Se (P3121), +2.4% equibiaxial strain in (0001) / revPBE+D3(BJ) / mean atomic volume: 23.9 A^3/atom; vs experimental value: unstrained Se (P3221): volume 27.10 Å³/atom (diffraction)
MgCu2 (Fd-3m), -1.5% biaxial strain in the (111) plane / GGA-PBEsol / mean atomic volume: 13.7 A^3/atom; vs experimental value: unstrained MgCu2 (Fd-3m): volume 14.42 Å³/atom (diffraction)
CuGaHfTiO6 (R3) / SevenNet-l3i5 (machine-learned potential) / mean atomic volume: 11.0 A^3/atom
HfVN2 (P4/mmm) / MACE-MPA-0 (machine-learned potential) / mean atomic volume: 10.5 A^3/atom
Al4HfZrC5 (R3m), +1.5% equibiaxial strain in (0001) / GGA-PBEsol / mean atomic volume: 12.1 A^3/atom
HgSiNP (P3m1), +1.5% uniaxial strain along [11-20] / PET-OMat-S (machine-learned potential) / mean atomic volume: 17.8 A^3/atom
CdTe, -2.4% equibiaxial strain in (001) / WC / mean atomic volume: 33.3 A^3/atom; vs experimental value: unstrained CdTe (F-43m): volume 34.01 Å³/atom (diffraction)
NaLi2H3 (P-3m1), under uniaxial strain of +2% in the [11-20] direction / MACE-MPA-0 (machine-learned potential) / mean atomic volume: 10.2 A^3/atom
NaBr2F (P4/mmm), external pressure of 1.5 GPa / DFT-LDA / mean atomic volume: 20.8 A^3/atom
Mo3S4Se2 (P-3m1) / rVV10 / mean atomic volume: 19.3 A^3/atom
V2CO (R-3m), -4.5% equibiaxial strain in (0001) / GGA-PBE / mean atomic volume: 8.9 A^3/atom
K3ClI2 (P-3m1), +1.2% equibiaxial strain in (11-20) / GGA-PBEsol / mean atomic volume: 39.0 A^3/atom
BaSrZrSnO6 (F-43m), +2% biaxial strain in the (001) plane / PET-MAD-S 1.6 (machine-learned potential) / mean atomic volume: 14.6 A^3/atom
cubic CaSnO3 / GGA-PBEsol / mean atomic volume: 13.0 A^3/atom; vs experimental value: volume 10.97 Å³/atom (diffraction)
MgNb2O6 (P-421m), under uniaxial strain of +1.5% in the [110] direction / MACE-MPA-0 (machine-learned potential) / mean atomic volume: 12.2 A^3/atom; vs experimental value: unstrained MgNb2O6 (Pbcn): volume 11.31 Å³/atom (diffraction)
Sr2NbSnO6 (P4/m) / MACE-MPA-0 (machine-learned potential) / mean atomic volume: 13.8 A^3/atom
AlWCP (P3m1) / PET-OMAD-S (machine-learned potential) / mean atomic volume: 15.3 A^3/atom
HfTeF2 (P4/mmm), -2% biaxial strain in the (001) plane / GGA-PBEsol / mean atomic volume: 22.2 A^3/atom
TaSbO5 (Pmma) / GGA-PBEsol / mean atomic volume: 13.8 A^3/atom
MoHfP2 (P-3m1), under uniaxial strain of +3.6% in the [11-20] direction / GGA-PBE / mean atomic volume: 16.4 A^3/atom
Sc2BN3 (P-3m1) / MACE-MPA-0 (machine-learned potential) / mean atomic volume: 9.7 A^3/atom
CrMoC2 (Pmm2) / GGA-PBEsol / mean atomic volume: 9.2 A^3/atom
Mo2S3Te (P3m1), under uniaxial strain of +4.5% in the [0001] direction / PET-OMAD-S+D3(BJ) (machine-learned potential) / mean atomic volume: 18.4 A^3/atom
3C-SiC, +1% equibiaxial strain in (001) / PET-MAD-S 1.6+D3(BJ) (machine-learned potential) / mean atomic volume: 10.4 A^3/atom; vs experimental value: unstrained SiC (F-43m): volume 10.35 Å³/atom (diffraction)